DFT results

In the lab, BaCrO4 (Pnma) shows a = 9.103, b = 5.526, c = 7.337 Å (diffraction, on the paper's own axes). Calculations on hashemite (barium chromate(VI)) with GGA-PBE yield a lattice constant a of 9.132 Å, a lattice constant b of 5.677 Å and a lattice constant c of 7.415 Å.

In the lab, WB (I41/amd) shows a = 3.115, c = 16.92 Å (α-MoB type, tetragonal). Calculations on alpha-WB (I41/amd) with vdW-DF2 yield a lattice constant a of 3.186 Å and a lattice constant c of 17.268 Å.

Measurements on SiP2 (Pa-3) find a = 5.681 Å (diffraction). Calculations on pyrite-type SiP2 (Pa-3) with r2SCAN-L yield a lattice constant a of 5.728 Å.

In the lab, TlCuSe2 (I-42d) shows a = 5.844, c = 11.65 Å (chalcopyrite, 298 K, low-temperature form). Calculations on TlCuSe2 (I-42d) with HSEsol yield a lattice constant a of 5.805 Å and a lattice constant c of 11.753 Å.

As measured, MnTe2 (Pa-3) has a = 6.954 Å (pyrite). Calculations on pyrite-type MnTe2 (Pa-3) with optB88-vdW yield a lattice constant a of 6.654 Å.

Calculations on BiMg2VO6 (Pnma) with PBE0 yield a lattice constant a of 12.317 Å, a lattice constant b of 5.440 Å and a lattice constant c of 7.908 Å.

Experimentally, Y3Ga5O12 (Ia-3d) has a = 12.277 Å (cubic). With BLYP, we obtain for yttrium gallium garnet (YGG) a lattice constant a of 12.531 Å.

Experiment gives CaSe (Fm-3m) a = 5.91 Å (rocksalt). With GGA-PBE, we obtain for B1 calcium monoselenide a lattice constant a of 5.958 Å.

When WSe2 (P63/mmc) is measured, a = 3.286 Å (2H). Calculations on 2H-tungsten(IV) selenide (P63/mmc) with PBE+D3 yield a lattice constant a of 3.279 Å and a lattice constant c of 12.786 Å.

With BLYP, we obtain for K3Ta2AsS11 (Cc) (remark: it relaxed far from the starting structure) a lattice constant a of 15.066 Å, a lattice constant b of 13.433 Å, a lattice constant c of 10.017 Å and a cell angle β of 98.58 degrees.

When Nb2CAs (P63/mmc) is measured, a = 3.31, c = 11.9 Å (MAX phase). With revPBE+D3, we obtain for Nb2CAs MAX phase (P63/mmc) a lattice constant a of 3.272 Å and a lattice constant c of 11.866 Å.

Experiment gives CaSnSiO5 (C2/c) a = 6.668 Å (X-ray diffraction, on the paper's own axes). Calculations on malayaite (CaSnSiO5) with MS2 yield a lattice constant a of 6.709 Å, a lattice constant b of 8.927 Å, a lattice constant c of 7.181 Å and a cell angle β of 113.47 degrees.

Calculations on In4(P2S6)3 (P21/c) with GGA-PBEsol yield a lattice constant a of 6.962 Å, a lattice constant b of 10.498 Å, a lattice constant c of 18.171 Å and a cell angle β of 106.76 degrees.

In the lab, CsH (Fm-3m) shows a = 6.389 Å (rock-salt). Calculations on rock salt caesium hydride (Fm-3m) with r2SCANh yield a lattice constant a of 6.376 Å.

Measurements on CaMgSi (Pnma) find a = 7.476, b = 4.426, c = 8.301 Å (powder XRD, on the paper's own axes). Calculations on calcium magnesium silicide (Pnma) with B3LYP yield a lattice constant a of 7.518 Å, a lattice constant b of 4.440 Å and a lattice constant c of 8.330 Å.

Experiment gives CuAlTe2 (I-42d) a = 5.976, c = 11.8 Å (chalcopyrite, 298 K). Calculations on chalcopyrite copper aluminium ditelluride with r2SCAN-L yield a lattice constant a of 6.044 Å and a lattice constant c of 11.985 Å.